Simulation summary

LDA run on SnZrSe₂S₂ (P4̄, no. 81), pressurized to 3 GPa finished: calculated direct gap Eg,dir = 0.867 eV
HSE06 run on AlHg₂LiSe₄ (I4̄, no. 82) finished: calculated direct gap Eg,dir = 1.831 eV, isotropic shear modulus μ (Hill approximation) = 18.21 GPa, Hill-averaged Young's modulus = 48.04 GPa, elastic constant C11 = 59.63 GPa, elastic constant C12 = 38.21 GPa, elastic constant C13 = 35.98 GPa
rMS-RPBEl run on TaSbRh6 (P4/mmm), -3.6% uniaxial strain along [110], other dimensions held finished: near-Fermi-level density of states (DOS, window half-width ≈ 0.2 eV) = 0.528 states/eV per atom
HSE06 run on Cu₂USi₂ (P4/nmm, no. 129) finished: calculated bandgap = 0.00 eV [experiment: Cu2USi2 (I4/mmm): band gap 0 eV (a metal, no gap)]
SOGGA11 run on Cd₅S₃SeTe (R3m, no. 160), pressurized to 4 GPa finished: near-Fermi-level density of states (DOS, window half-width ≈ 0.2 eV) = 0.100 states/eV per atom
r2SCAN run on PdTiGe (F4̄3m, no. 216) finished: E_form = -0.68 eV atom⁻¹
PBEsol run on MgZnO2 (Pmn21) finished: volume = 11.9 Å^3/atom
r2SCAN run on AgCuInGaSe4 (I-4), +3% biaxial strain in the (100) plane, other dimensions held finished: strain energy Es = 16.12 meV atom⁻¹, mean in-plane normal stress in the tension-positive convention = 3.332 GPa
r2SCAN run on RuLa₂SrO₆ (R3̄, no. 148) (remark: doubtful) finished: directionally averaged hole effective mass (harmonic mean) = 7.107 m₀
HSE06 run on AgBaBr₆ (R3̄m, no. 166) finished: calculated bandgap = 0.00 eV
r2SCAN run on ZrHf₃P₄ (P3m1, no. 156) finished: near-Fermi-level density of states (DOS, window half-width ≈ 0.2 eV) = 0.265 states/eV per atom
HLE17 run on GeH₃Cl (Cmc2₁, no. 36), pressurized to 1 GPa finished: calculated bandgap = 5.85 eV